Formula & Symmetry & Case & lab value & Theory & Result \\
\hline
CdCl2 & R-3m, no. 166 & biaxial ε∥ = +1.5%, (0001) plane & unstrained CdCl2 (R-3m): band gap = 6.4 eV (single crystal, near-normal-incidence reflectance) & HSE & computed Eg (direct) 4.629 eV \\
Cu3NiPt2 & P-3m1, no. 164 & biaxial ε∥ = +2%, (0001) plane & - & r²SCAN & average DOS within approximately ±0.2 eV of the Fermi level 0.607 states/eV per atom; near-EF spin polarization -42.08 %; highest spin moment of any atom 1.035 μB \\
Er & P63/mmc & - & ordered moment = 9 μB (hcp, for Er, neutron diffraction) & GGA-PBEsol & average DOS within approximately ±0.2 eV of the Fermi level 8.040 states/eV per atom; mean Fermi velocity ⟨vF⟩ 0.529 10⁵ m/s; near-EF spin polarization -87.49 %; highest spin moment of any atom 2.360 μB \\
HCoSe2 & Cmcm, no. 63 & - & - & AM05 & average DOS within approximately ±0.2 eV of the Fermi level 0.359 states/eV per atom \\
SrMgTe2 & P4/mmm & - & - & r2SCAN+rVV10 & average volume per atom 32 Å3/atom \\
Ta2O5 & Pmm2, no. 25 & biaxial ε∥ = -3%, (001) plane & - & r²SCAN & hole conductivity effective mass (directional harmonic mean) 1.921 m_0; mean in-plane stress σ∥ (positive = tensile) -11.89 GPa \\
Li3NaH8N4 & C2, no. 5 & P = 1.5 GPa & - & HSE & computed Eg 4.4 eV \\
AlCo & R-3m, no. 166 & biaxial ε∥ = -1%, (0001) plane & - & GGA-PBE & mean Fermi velocity ⟨vF⟩ 2.624 10⁵ m/s; near-EF spin polarization -43.45 %; highest spin moment of any atom 1.398 μB; E(ε) − E(0) 2.462 meV per atom; mean in-plane stress σ∥ (positive = tensile) -2.968 GPa \\
2H-SnS2 & - & +1% equibiaxial strain in (0001), other strain components zero & unstrained SnS2 (P-3m1): smallest direct gap = 2.88 eV (optical measurement) & HSE06@PBE & computed Eg (direct) 2.325 eV \\
MnP-type CrP & Pnma & -3% biaxial strain in the (100) plane & CrP (Pnma): a = 5.36, b = 3.11, c = 6.02 Å (on the paper's own axes); unstrained CrP (Pnma): density = 5.49 g/cm³ (X-ray) & GGA-PBE & a-axis length 5.456 Å; lattice constant b 2.971 Å; lattice parameter c 5.764 Å; D_calc 5.898 g/cm3; mean NN distance 2.300 Å; min. Cr–1NN distance 2.300 Å \\
Fe2PtNi & P4/mmm & - & - & GGA-PBEsol & total magnetic moment per atom 1.6 μB per atom \\
alpha-GaPO4 & P3121 & +2.4% biaxial strain in the (0001) plane & unstrained GaPO4 (P3121): band gap = 7.1 eV & HSE06@PBE & computed Eg (direct) 6.838 eV \\